Simulation summary

PBEsol predicts that Li2BeSiTe4 in P1 has an a-axis length of 7.252 Å, a b-axis lattice constant of 7.337 Å, a length of lattice vector c of 8.883 Å, a ρ_calc of 4.114 g/cc and an average nearest-neighbor distance ⟨dNN⟩ of 2.459 Å.
HSE06 gives chalcopyrite-type CuPN2 (+1.2% biaxial strain parallel to (001)) an a-axis length of 4.536 Å, a length of lattice vector c of 7.528 Å, a ρ_calc of 5.253 g/cc, an average nearest-neighbor distance ⟨dNN⟩ of 1.764 Å, a d_min(Cu–first shell) of 2.139 Å and a largest Cu–ligand distance in the first coordination shell of 2.139 Å. In experiments on unstrained CuPN2 (I-42d), a = 4.503, c = 7.616 Å (powder X-ray diffraction).
r2SCAN predicts that alpha-TiAu has an a-axis length of 3.328 Å, a length of lattice vector c of 6.090 Å, a ρ_calc of 12.06 g/cc and an average nearest-neighbor distance ⟨dNN⟩ of 2.721 Å. Experiment gives it a = 3.33 Å (TiCu type (B11), room-temperature phase).
r2SCAN gives Ti5Pb3 in P63/mcm (+2.4% uniaxial strain along [0001]) an a-axis length of 8.143 Å, a length of lattice vector c of 5.660 Å, a ρ_calc of 8.798 g/cc, an average nearest-neighbor distance ⟨dNN⟩ of 2.792 Å, a d_min(Pb–first shell) of 2.779 Å and a largest Pb–ligand distance in the first coordination shell of 3.352 Å.
r2SCAN predicts that SrIr2In9 in P6/mmm (-1.2% biaxial strain parallel to (11-20)) has an a-axis length of 8.878 Å, a length of lattice vector c of 4.204 Å, a ρ_calc of 8.616 g/cc, an average nearest-neighbor distance ⟨dNN⟩ of 2.833 Å, a d_min(Sr–first shell) of 3.743 Å and a largest Sr–ligand distance in the first coordination shell of 4.513 Å.
r2SCAN gives TiVO4 in I41md an a-axis length of 6.448 Å, a length of lattice vector c of 5.859 Å and a ρ_calc of 4.439 g/cc.
HSE06+D3 gives InSeBr in P3m1 an a-axis length of 3.949 Å, a length of lattice vector c of 6.421 Å, a ρ_calc of 5.241 g/cc and an average nearest-neighbor distance ⟨dNN⟩ of 2.721 Å. Experimentally, InSeBr (CdCl2 type, R-3m) has a density of 5.11 g/cm³ (experimental density, not X-ray).
r2SCAN gives NbPdSi in Pnma (+1% biaxial strain parallel to (001)) an a-axis length of 6.529 Å, a b-axis lattice constant of 3.789 Å, a length of lattice vector c of 7.387 Å, a ρ_calc of 8.266 g/cc, an average nearest-neighbor distance ⟨dNN⟩ of 2.505 Å and a d_min(Pd–first shell) of 2.414 Å. In experiments on NbPdSi (Pnma), a = 6.43, b = 3.767, c = 7.444 Å (Guinier powder X-ray diffraction, on the paper's own axes).
HSE06 predicts that Mg2FeH6 in Fm-3m has an a-axis length of 6.332 Å, a ρ_calc of 2.892 g/cc and an average nearest-neighbor distance ⟨dNN⟩ of 1.705 Å. Measurements on it find a = 6.446 Å (K2PtCl6 type) and a density of 2.76 g/cm³.
PBEsol gives ZnRhF6 in R-3 an a-axis length of 5.003 Å, a length of lattice vector c of 13.61 Å, a ρ_calc of 4.765 g/cc and an average nearest-neighbor distance ⟨dNN⟩ of 1.933 Å.
r2SCAN gives ZrCoSi in Pnma (+2.4% biaxial strain parallel to (010)) an a-axis length of 6.609 Å, a b-axis lattice constant of 3.770 Å, a length of lattice vector c of 7.246 Å, a ρ_calc of 6.557 g/cc, an average nearest-neighbor distance ⟨dNN⟩ of 2.452 Å and a d_min(Si–first shell) of 2.317 Å.
r2SCAN+D3(BJ) predicts that SO2Cl2 in Fdd2 has an a-axis length of 10.03 Å, a b-axis lattice constant of 14.56 Å, a length of lattice vector c of 5.661 Å, a ρ_calc of 2.168 g/cc and an average nearest-neighbor distance ⟨dNN⟩ of 1.653 Å.
r2SCAN predicts that GaB3NP3 in Pm has an a-axis length of 5.368 Å, a b-axis lattice constant of 3.183 Å, a length of lattice vector c of 5.606 Å, a ρ_calc of 3.625 g/cc, an average nearest-neighbor distance ⟨dNN⟩ of 1.850 Å and an interaxial angle β in the conventional cell of 90.52 °.
HSE06 gives B6As5Sb in Pm (-1% biaxial strain parallel to (100)) an a-axis length of 5.964 Å, a b-axis lattice constant of 3.393 Å, a length of lattice vector c of 8.317 Å, a ρ_calc of 5.537 g/cc, an average nearest-neighbor distance ⟨dNN⟩ of 2.059 Å and a d_min(As–first shell) of 2.025 Å.
PBEsol gives Fe2PtAu3Ir2 in Pmmm (+1.6% biaxial strain parallel to (010)) an a-axis length of 3.993 Å, a b-axis lattice constant of 3.849 Å, a length of lattice vector c of 7.799 Å, a ρ_calc of 17.76 g/cc, an average nearest-neighbor distance ⟨dNN⟩ of 2.722 Å and a d_min(Au–first shell) of 2.724 Å.
PBEsol gives rocksalt KBr in Fm-3m (uniaxial strain ∥ [111]: -1.5%) an a-axis length of 6.547 Å, a ρ_calc of 2.817 g/cc, an average nearest-neighbor distance ⟨dNN⟩ of 3.274 Å, a d_min(Br–first shell) of 3.274 Å, a largest Br–ligand distance in the first coordination shell of 3.274 Å and a mean transverse strain ε_trans of 0.540 %. In experiments on unstrained KBr (NaCl type, Fm-3m), a = 6.6 Å (298 K) and the density is 2.75 g/cm³ (293 K, X-ray).
r2SCAN predicts that Y4BiSb3 in Cmmm (at 4 GPa) has an a-axis length of 8.660 Å, a b-axis lattice constant of 12.24 Å, a length of lattice vector c of 4.324 Å, a ρ_calc of 6.737 g/cc, an average nearest-neighbor distance ⟨dNN⟩ of 3.050 Å and a d_min(Sb–first shell) of 3.040 Å.
r2SCAN gives MgLa2HfO6 in R-3 an a-axis length of 5.718 Å, a length of lattice vector c of 13.75 Å, a ρ_calc of 7.377 g/cc and an average nearest-neighbor distance ⟨dNN⟩ of 2.125 Å.
HSE06 gives MgGa2HfO6 in R3 (uniaxial strain ∥ [0001]: +1.5%) an a-axis length of 5.112 Å, a length of lattice vector c of 14.00 Å, a ρ_calc of 6.893 g/cc, an average nearest-neighbor distance ⟨dNN⟩ of 1.948 Å, a d_min(Mg–first shell) of 2.062 Å and a largest Mg–ligand distance in the first coordination shell of 2.141 Å.
r2SCAN predicts that ordered Hg0.25Zn0.75S in P3m1 (-2% biaxial strain parallel to (0001)) has an a-axis length of 3.804 Å, a length of lattice vector c of 13.07 Å, a ρ_calc of 5.323 g/cc, an average nearest-neighbor distance ⟨dNN⟩ of 2.341 Å, a d_min(S–first shell) of 2.305 Å and a largest S–ligand distance in the first coordination shell of 2.519 Å.
PBEsol predicts that Ti4CoCu8Al3 in P4/mmm has an a-axis length of 2.874 Å, a length of lattice vector c of 25.40 Å, a ρ_calc of 6.646 g/cc, an average nearest-neighbor distance ⟨dNN⟩ of 2.539 Å, a d_min(Ti–first shell) of 2.618 Å and a largest Ti–ligand distance in the first coordination shell of 3.242 Å.
r2SCAN gives TaMoN in P4/nmm an a-axis length of 3.081 Å, a length of lattice vector c of 7.829 Å, a ρ_calc of 13.00 g/cc and an average nearest-neighbor distance ⟨dNN⟩ of 2.196 Å. In the lab, it shows a = 3.081, c = 7.8 Å (diffraction).
PBEsol predicts that Co2Pt2Ni in Imm2 (-0.75% biaxial strain parallel to (001)) has an a-axis length of 2.614 Å, a b-axis lattice constant of 3.534 Å, a length of lattice vector c of 13.42 Å, a ρ_calc of 15.19 g/cc, an average nearest-neighbor distance ⟨dNN⟩ of 2.459 Å and a d_min(Ni–first shell) of 2.367 Å.
PBEsol predicts that Cd3Dy in I4/mmm (uniaxial strain ∥ [110]: -2.4%) has an a-axis length of 4.981 Å, a length of lattice vector c of 7.117 Å, a ρ_calc of 9.404 g/cc, an average nearest-neighbor distance ⟨dNN⟩ of 3.061 Å, a d_min(Dy–first shell) of 3.061 Å and a largest Dy–ligand distance in the first coordination shell of 3.061 Å.
HSE06 predicts that Rh4Sb4SeS3 in R3 (+1.5% biaxial strain in the (0001) plane) has an a-axis length of 8.725 Å, a length of lattice vector c of 10.32 Å, a ρ_calc of 7.863 g/cc, an average nearest-neighbor distance ⟨dNN⟩ of 2.489 Å, a d_min(Sb–first shell) of 2.509 Å and a largest Sb–ligand distance in the first coordination shell of 2.602 Å.
PBEsol predicts that Gd3Ga5O12 in Ia-3d has an a-axis length of 12.35 Å, a ρ_calc of 7.142 g/cc and an average nearest-neighbor distance ⟨dNN⟩ of 1.944 Å. As measured, it has a = 12.376 Å (garnet, flux grown) and a density of 7.09 g/cm³.
r2SCAN predicts that Pd8Ag in I4/mmm (+1.2% biaxial strain parallel to (001)) has an a-axis length of 8.437 Å, a length of lattice vector c of 3.868 Å, a ρ_calc of 11.57 g/cc, an average nearest-neighbor distance ⟨dNN⟩ of 2.766 Å, a d_min(Pd–first shell) of 2.760 Å and a largest Pd–ligand distance in the first coordination shell of 2.826 Å.
HSE06+D3 gives C20H20S2 in P-1 (at 0.5 GPa) an a-axis length of 4.509 Å, a b-axis lattice constant of 7.647 Å, a length of lattice vector c of 11.39 Å, a ρ_calc of 1.399 g/cc, an average nearest-neighbor distance ⟨dNN⟩ of 1.175 Å and a d_min(C–first shell) of 1.082 Å.
r2SCAN gives MnFe6Ge6 in P6/mmm (+2% uniaxial strain along [11-20]) an a-axis length of 5.014 Å, a length of lattice vector c of 8.086 Å, a ρ_calc of 7.692 g/cc, an average nearest-neighbor distance ⟨dNN⟩ of 2.521 Å, a d_min(Mn–first shell) of 2.733 Å and a largest Mn–ligand distance in the first coordination shell of 3.252 Å.
r2SCAN gives Au3Pt4Si in P4/mmm (at 9 GPa) (remark: doubtful) an a-axis length of 2.868 Å and a length of lattice vector c of 14.74 Å.
r2SCAN gives Rh2In2Sn in P-3m1 an a-axis length of 4.456 Å, a length of lattice vector c of 5.559 Å, a ρ_calc of 9.628 g/cc and an average nearest-neighbor distance ⟨dNN⟩ of 2.719 Å.
PBE predicts that Y2CoPdSi2 in Pmmn has an a-axis length of 4.177 Å, a b-axis lattice constant of 13.94 Å and a length of lattice vector c of 7.367 Å.